Experimentally, Ca3WO6 (P21/c) has a volume of 12.91 Å³/atom (diffraction). When Ca3WO6 (P21/c) is calculated with LDA, the volume is 12.2 Å³/atom.